According to optB86b-vdW, Ti8Al4CN3 (P-3m1) (-1% uniaxial strain along [1-100]) has a N(E) within ~0.4 eV of EF of 0.444 states/eV per atom.

At the MACE-MPA-0 (machine-learned potential) level, Nb2ZrGeO8 (I-42m) shows an atomic volume of 11.0 Å^3/atom.

According to PET-MAD-S 1.6 (machine-learned potential), Mg3CdZn2Te6 (Cm) has a modulus of rigidity (Hill average) of 14.05 GPa, a Hill-averaged Young's modulus of 37.63 GPa, a VRH Poisson's ratio of 0.339, a longitudinal wave velocity of the polycrystalline aggregate of 3.520 km s⁻¹, a S-wave velocity of the polycrystalline material of 1.737 km s⁻¹ and a ΘD (elastic) of 182.6 K.

According to PBEsol+DMFT, Ni3Cd (I4/mmm) has a largest paramagnetic-state d-shell local moment at long times of 0.275 μ_B, a maximum equal-time d-shell moment of 0.990 μ_B and a mass enhancement m*/m of 2.234.

According to HSE06+D3(BJ), laitakarite (Bi4Se3) (R-3m) (+2.4% uniaxial strain along [0001]) has an atomic volume of 29.0 Å^3/atom. In experiments on unstrained Bi4Se3 (R-3m), the volume is 30.08 Å³/atom (diffraction).

At the r2SCAN level, C6H16O14 (P-1) (at 8 GPa) shows a theoretical Eg^dir of 6.442 eV.

According to r2SCAN+D3(BJ), TiPt2S2Se4 (P-3m1) (+1% biaxial strain in the (0001) plane) has a (0001) out-of-plane strain of -1.585 %.

At the LDA level, C22H12N2O2S (P-1) (at 4 GPa) (remark: doubtful) shows a conduction-band effective mass of 3.71 m0.

At the PET-OMAD-S (machine-learned potential) level, ordered NaSbSe0.5S1.5 (C2/m) shows a bulk modulus B of 37 GPa.

According to N12, TaNb5Ir2 (P-4m2) has an enthalpy of formation of -0.44 eV per atom.

At the PBEsol level, Zn3Ga3Si2TaO14 (P321) (on the lattice of Zn3Al3Si2TaO14) (remark: doubtful) shows a hole effective mass (harmonic mean over directions) of 4.780 m0.

According to r2SCAN+rVV10, ordered VPtSe2.5Te1.5 (P3m1) has a lowest Γ-point phonon frequency excluding acoustic modes (imaginary reported as negative) of -64.12 cm^-1.

According to r2SCAN+D3(BJ), TiSnPtTe6 (R3) has an atomic volume of 28.5 Å^3/atom.

At the PBEsol level, LaMoO4 (I4_1/amd) (on the lattice of GdMoO4) shows a nearest-neighbor distance averaged over all atoms of 1.893 Å and a La-site bond length averaged over the 8 nearest neighbours of 2.413 Å.

According to LAK, ScAgSi2 (P4/nmm) has a N(E) within ~0.2 eV of EF of 0.416 states/eV per atom.

At the PBEsol level, Sc4RhCo2Hg (R-3m) (+1.2% biaxial strain in the (0001) plane) shows a N(E) within ~0.2 eV of EF of 0.651 states/eV per atom, a DOS spin polarization near EF of -4.57 %, a largest single-site spin moment (m_max) of 0.482 μ_B, a strain energy of 2.651 meV per atom and an avg. in-plane stress (+ = tension) of 2.076 GPa.

According to PBEsol, TiMo4Al (C2/m) has a N(E) within ~0.2 eV of EF of 0.823 states/eV per atom.

At the r2SCAN level, Pb2ZnO3 (P-3m1) (remark: doubtful: the gap is so narrow that the bands may be inverted) shows a hole effective mass (harmonic mean over directions) of 0.242 m0.

According to rVV10, C4H10Se (P1) has a hole effective mass (harmonic mean over directions) of 4.905 m0.

According to optB86b-vdW, Mo3Se4 (R-3m) (remark: not the ground state; doubtful: a missing or small moment may come from starting with too little spin, or none) has a net magnetization of 0.11 μ_B/atom.

According to LDA, CaMnO2 (P4/mmm) (remark: not the ground state) has an enthalpy of formation of -2.62 eV per atom.

According to PBEsol, Pd6PTe2 (I4mm) has a lowest Γ-point phonon frequency excluding acoustic modes (imaginary reported as negative) of -88.33 cm^-1.

According to r2SCAN+rVV10, Ni5GaP (P4/mmm) (+0.8% biaxial strain in the (100) plane) has an atomic volume of 11.2 Å^3/atom.

According to MACE-MPA-0 (machine-learned potential), MnZn6 (Cmmm) has a modulus of rigidity (Hill average) of 36.67 GPa, a Hill-averaged Young's modulus of 93.96 GPa, a highest Γ-point phonon frequency of the simulation cell of 232.7 cm^-1, a VRH Poisson's ratio of 0.281, a longitudinal wave velocity of the polycrystalline aggregate of 4.212 km s⁻¹ and a S-wave velocity of the polycrystalline material of 2.324 km s⁻¹.

According to PBEsol, Hf3NbO8 (Cmmm) (+4.5% uniaxial strain along [010]) has an atomic volume of 10.8 Å^3/atom.

According to PBEsol, YSc3In2N6 (Amm2) (-3.6% biaxial strain in the (001) plane) (remark: doubtful) has a conduction-band effective mass of 0.30 m0.

According to PBEsol, FePd3Ni12 (P4/mmm) has a volumetric mass density of 9.921 g/cm³, a nearest-neighbor distance averaged over all atoms of 2.492 Å, an a-axis lattice constant of 3.563 Å, a c of 14.23 Å and a Pd-site bond length averaged over the 12 nearest neighbours of 2.534 Å.

According to LAK, PdNiIn4 (P4/mmm) (on the lattice of PdAuIn4) has a N(E) within ~0.2 eV of EF of 0.469 states/eV per atom.

At the PBEsol level, HMnOF (Cmc2_1) shows an enthalpy of formation of -1.61 eV per atom.

At the LDA level, ordered Ta0.5Nb0.5RuCo (Imm2) shows a N(E) within ~0.2 eV of EF of 1.361 states/eV per atom.

At the HSE06 level, IrTi4Al5 (P4/mmm) shows a single-crystal elastic constant C33 of 184.2 GPa, a single-crystal elastic constant C44 of 123.2 GPa, a VRH Poisson's ratio of 0.236, a longitudinal wave velocity of the polycrystalline aggregate of 6.744 km s⁻¹, a S-wave velocity of the polycrystalline material of 3.964 km s⁻¹ and a ΘD (elastic) of 523.2 K.

According to r2SCAN, AgNa4Cl5 (Immm) has a modulus of rigidity (Hill average) of 15.23 GPa, a Hill-averaged Young's modulus of 39.25 GPa, a VRH Poisson's ratio of 0.289, a longitudinal wave velocity of the polycrystalline aggregate of 4.233 km s⁻¹ and a S-wave velocity of the polycrystalline material of 2.307 km s⁻¹.